crystal, symmetry, case, method, remark, result, measured
GeTe3, P4/mmm, -, MACE-MPA-0 (machine-learned potential), -, ΔHf -0.03 eV/atom, -
molybdenum chromium ruthenium nitride Mo₂CrRuN₄, P3m1, "ordered, space group P3m1, 4% unlike pairs", HSE12s, doubtful: it includes the strain energy of another functional's geometry, total energy minus that of the P3̄m1 configuration in which 18% of pairs are unlike 98.80 meV per atom, -
iridium palladium silicide IrPd₅Si₃, I4̄m2, -, PBEsol, -, bulk modulus B0 197 GPa, -
Hf-Mo-Mn compound Hf₂MoMn₃, R3̄m, -, vdW-DF-C09, -, magnetic moment per atom 0.46 μB/atom, -
Mn-Pd-Co compound MnPd₂Co, I4/mmm, -, PBEsol, -, longitudinal acoustic velocity (polycrystalline average) 5.372 km/s; vt (polycrystal) 2.878 km/s; Debye temperature from elastic constants 403.5 K, -
antiperovskite Yb3AlC, Pm-3m, on the lattice of Yb3InC, BEEF-vdW, -, "near-Fermi-level density of states (DOS, window half-width ≈ 0.2 eV) 1.644 states/eV per atom", -
SbGaCl₆, R3̄, -, PBEsol, -, ΔHf -0.96 eV/atom, -
sodium aluminum arsenide Na₂Al₂As₃, P2₁/c, +2.4% equibiaxial strain in (010), PET-MAD-S 1.6 (machine-learned potential), -, energy difference ΔE with respect to the unstrained lattice 5.993 meV per atom; average in-plane stress (tensile positive) 1.688 GPa, -
Nb₃Ir₂PdZnIn₂, Amm2, -, PBEsol, -, mean atomic volume 16.4 Å³ per atom, -
lead osmium fluoride PbOsF₆, R3̄m, -, HSE06, -, magnetic moment per atom 0.25 μB/atom, -
beta-quartz GeO2, P6222, -, rev-vdW-DF2, doubtful, directional harmonic mean hole mass ⟨1/mh*⟩⁻¹ 3.737 m0, -
HfZr₂STe₅, Cm, -0.5% equibiaxial strain in (001), HSE06+D3(BJ), -, theoretical band gap 0.00 eV, -
La₅As₄P, R3̄m, -, r2SCAN, -, theoretical density 5.793 g cm⁻³; average nearest-neighbor distance ⟨dNN⟩ 3.081 Å; lattice constant a 4.364 Å; c-axis length 53.44 Å; average P-site bond length (6 nearest neighbors) 3.052 Å, -
Ti-Ag compound TiAg₃, I4/mmm, -, r2SCAN, -, longitudinal acoustic velocity (polycrystalline average) 4.314 km/s; vt (polycrystal) 2.140 km/s; Debye temperature from elastic constants 278.0 K, -
V-Re-Fe compound VReFe₄, F4̄3m, -2% equibiaxial strain in (001), PBEsol, -, magnetic moment per atom 0.56 μB/atom, -
Ni2In-type SrF₂, -, external pressure of 3 GPa, B3LYP, -, photon energy at which the absorption coefficient reaches 10 μm⁻¹ 9.818 eV; reflectivity at 589 nm 4.331 %; refractive index at 589 nm 1.526; k at 589 nm 0.000; refractive index at 193 nm 1.606; k at 193 nm 0.000, SrF2 (Fm-3m) at ambient pressure: refractive index = 1.44 (nominal over transparency range)
TeO₂, C2/c, strained +3% in shear between [100] and [010], DD-r2SCANH, -, theoretical band gap 4.71 eV, unstrained TeO2 (amorphous): optical gap = 3.37 eV
Ti-Rh-Al compound Ti₂RhAl₅, C2/m, -, PBEsol, without LO-TO splitting, highest Γ-point phonon frequency 397 cm-1, -
scandium tungsten oxide Sc₆WO₁₂, R3̄, [11̄00] axis strained uniaxially by +2%, MACE-MPA-0 (machine-learned potential), -, energy difference ΔE with respect to the unstrained lattice 2.560 meV per atom; uniaxial stress (tension positive) 3.504 GPa, -
niobium tin platinum telluride NbSn₂PtTe₈, P3m1, -, r2SCAN+rVV10, -, theoretical band gap 0.00 eV, -
iridium nitride IrN₂, Pnnm, -, MACE-MPA-0 (machine-learned potential), -, mean atomic volume 9.3 Å³ per atom, -
Mg-W-Pd compound Mg₃WPd₁₂, P4/mmm, external pressure of 12 GPa, MACE-MPA-0 (machine-learned potential), -, mean atomic volume 14.5 Å³ per atom, -
Ba₂AgB₂Se₆, C2/m, -, vdW-DF2, doubtful: it includes the strain energy of another functional's geometry, ΔHf -0.87 eV/atom, -
C₂₆H₁₆Se₂, P2/c, -, HLE16, doubtful, directional harmonic mean hole mass ⟨1/mh*⟩⁻¹ 5.867 m0, -
MgAlBr6, Fm-3m, -, PBEsol, -, ΔHf -1.02 eV/atom, -
C₆H₄FNO₂, P1, external pressure of 2 GPa, PBE0, -, theoretical band gap 4.74 eV, -
C₁₉H₁₄F₆N₂, P1̄, -, r2SCAN+D3(BJ), doubtful: the cell isn't fully relaxed, mean atomic volume 10.0 Å³ per atom, "volume = 10.38 Å³/atom (90 K, diffraction)"
lithium strontium bismuth antimonide Li₄Sr₄Bi₃Sb, I4mm, +1.5% axial strain along [100] at fixed cross-section, PBEsol, doubtful, electron effective mass 0.16 m0, -
Ni-Au-In compound Ni₄AuIn, C2/m, external pressure of 7.5 GPa, PBEsol, -, mean atomic volume 12.4 Å³ per atom, -
MoW2Ge, Ama2, -, r2SCAN, -, "near-Fermi-level density of states (DOS, window half-width ≈ 0.2 eV) 0.455 states/eV per atom", -
Ga₂Si₂S₅O, Cm, -, PBEsol, -, bulk modulus B0 73 GPa, -
Fe12Al3Ga, Imm2, spins alternating (010) planes, r2SCAN, -, "near-Fermi-level density of states (DOS, window half-width ≈ 0.4 eV) 0.882 states/eV per atom; electron spin polarization in an energy window around EF -0.56 %; largest local spin magnetic moment μ_spin 2.271 Bohr magnetons", -